orthorhombic titanium vanadium oxide (Ti3VO8) (C222), under biaxial strain of -0.75% in the (100) plane; r2SCAN; magnetic moment per atom 0.08 μ_B/atom
triclinic intermetallic RuCo3NiAg3 (P1), ordered P1 structure with 53% unlike-atom pairs; PBEsol; magnetic moment per atom 0.76 μ_B/atom
monoclinic strontium titanium nickel arsenide (SrTiNiAs2) (C2); BEEF-vdW; magnetic moment per atom 0.03 μ_B/atom
IrNi4 (Immm); BLYP; magnetic moment per atom 0.40 μ_B/atom
cubic iron niobium fluoride (FeNbF6) (Fm-3m); rVV10; magnetic moment per atom 0.38 μ_B/atom
NiNa2CuO4 (P2/m); r2SCAN (remark: doubtful: two programs disagree under PBEsol); magnetic moment per atom 0.36 μ_B/atom
CrFeIr2 (Pmmm), +2% biaxial strain in the (001) plane; HSE06 (remark: doubtful: the run may have ended in a false, metastable or unconverged electronic or spin state); magnetic moment per atom 0.97 μ_B/atom
trigonal vanadium titanium molybdenum sulfide (VTiMoS6) (P3m1), constrained to the WTiMoS6 lattice; HSEsol; magnetic moment per atom 0.11 μ_B/atom
orthorhombic intermetallic Fe3Co2PdNi6 (Pmm2); LDA; magnetic moment per atom 1.27 μ_B/atom
monoclinic sodium indium nickel fluoride (Na2InNiF8) (P2/m); rev-vdW-DF2; magnetic moment per atom 0.08 μ_B/atom
cubic intermetallic FeRu2Ga (Fm-3m), under 6 GPa; r2SCAN; magnetic moment per atom 0.81 μ_B/atom
monoclinic intermetallic Co2NiCu (P21/m), -1.5% axial strain in the [100] direction; PBEsol; magnetic moment per atom 0.93 μ_B/atom
tetragonal intermetallic Cr3Al4 (I4/mmm), under biaxial strain of -2.4% in the (001) plane; LDA; magnetic moment per atom 0.25 μ_B/atom
TaFe3 (Fm-3m); PBEsol; magnetic moment per atom 1.25 μ_B/atom
CaLaCo4As4 (P4/mmm); PBEsol; magnetic moment per atom 0.27 μ_B/atom
orthorhombic intermetallic MnFe3Pt3Ni (Pmm2); v2-sregTM; magnetic moment per atom 1.74 μ_B/atom
TiCo7 (Fm-3m), -0.75% biaxial strain in the (001) plane; LDA; magnetic moment per atom 0.97 μ_B/atom
VSnSe3Te (Cm); HSE06+D3(BJ); magnetic moment per atom 0.24 μ_B/atom
tetragonal intermetallic MnFe4Pd2Ni (P4/mmm), +2.4% axial strain in the [100] direction; r2SCAN; magnetic moment per atom 2.14 μ_B/atom
orthorhombic CoTeMoO6 (P21212); TASK (remark: not the ground state); magnetic moment per atom 0.33 μ_B/atom
trigonal intermetallic Co3Pd2Pt3 (P3m1); AM05; magnetic moment per atom 0.93 μ_B/atom
tetragonal intermetallic ZnNi3 (I4/mmm); PBEsol+SOC; magnetic moment per atom 0.25 μ_B/atom
MoF3 (Pm-3m); PBEsol; magnetic moment per atom 0.75 μ_B/atom
cubic intermetallic Nb6GaCo (Pm-3); PBEsol+SOC; magnetic moment per atom 0.08 μ_B/atom
tetragonal intermetallic Fe14CoPt (I4/mmm); r2SCAN; magnetic moment per atom 2.44 μ_B/atom
stannite-type copper manganese tin sulfide, ε = +1% along [001], all other strain components zero; LDA; magnetic moment per atom 0.60 μ_B/atom [experimental value: unstrained Cu2MnSnS4 (I-42m): saturation moment per atom 0.5875 μB (in a saturating field, 1.4 K, vibrating-sample magnetometry)]
ZrMnO4 (P21/c); optB88-vdW; magnetic moment per atom 0.00 μ_B/atom
rhombohedral manganese aluminum titanium oxide (MnAl2TiO6) (R3); PBEsol (remark: not the ground state); magnetic moment per atom 0.50 μ_B/atom
tetragonal iron iridium palladium germanide (Fe4IrPdGe2) (P-4m2); r2SCAN; magnetic moment per atom 1.32 μ_B/atom
monoclinic intermetallic Co3Ag2Cu2 (Cm), under 15 GPa; MVS; magnetic moment per atom 0.76 μ_B/atom
rhombohedral MnTe2 (manganese ditelluride) (R-3m); TM; magnetic moment per atom 1.01 μ_B/atom
cubic Mn4Rh4Ir3RuSi4 (P-43m); SCAN+rVV10; magnetic moment per atom 1.19 μ_B/atom